Computed values

1. hexagonal Ta4Ti3 in P6/mmm: r2SCAN+rVV10 electronic DOS in a window of about ±0.2 eV centered on the Fermi energy 1.577 states/eV per atom
2. LuY2Cu in P4/mmm: r²SCAN calculated band-gap energy 0.00 eV
3. tetragonal CaSc2Cu3 in P4/mmm: GGA-PBEsol compression modulus 73 GPa
4. trigonal SrBi2O6 in P-31m: GGA-PBEsol mean atomic volume 16.0 Å3/atom [observed: volume = 15.77 Å³/atom (diffraction)]
5. rhombohedral TiMo6 in R-3m: HSE12s calculated band-gap energy 0.00 eV
6. trigonal W2VSe4Te2 in P3m1: PBEsol+DMFT largest paramagnetic-state d-shell local moment at long times 0.791 μ_B, max. d-shell μ_inst 2.026 μ_B, mass enhancement m*/m 1.605
7. trigonal ordered Hg0.5Zn0.5S0.875Se0.125 in P3m1: LDA calculated band-gap energy 0.00 eV
8. monoclinic ordered MgPb2S1.5Se1.5 in Cm: GGA-PBEsol calculated band-gap energy 0.43 eV
9. tetragonal CaCuO2 in P4/mmm, -1.5% uniaxial deformation along [110]: GGA-PBEsol electronic DOS in a window of about ±0.2 eV centered on the Fermi energy 0.172 states/eV per atom, average band velocity magnitude at E_F 6.781 10⁵ m/s, energy relative to the unstrained structure 2.563 meV/atom, σ_uniaxial (tensile > 0) -4.812 GPa
10. tetragonal Sc2RuPd in P4/mmm: r²SCAN C33 232.9 GPa, C44 51.78 GPa, polycrystalline Poisson's ratio ν (Hill average) 0.301, longitudinal wave velocity of the polycrystalline aggregate 5.509 km s⁻¹, polycrystalline transverse sound velocity 2.940 km s⁻¹, θ_D from elastic constants 380.4 K
11. CaMoN2 in P63/mmc: PET-MAD-S 1.6 (machine-learned potential) mean atomic volume 11.3 Å3/atom
12. tetragonal Bi2OS2 in P4/nmm, biaxially strained by +3% in the (110) plane: MACE-MPA-0+D3(BJ) (machine-learned potential) energy relative to the unstrained structure 17.07 meV/atom, mean in-plane normal stress in the tension-positive convention 3.919 GPa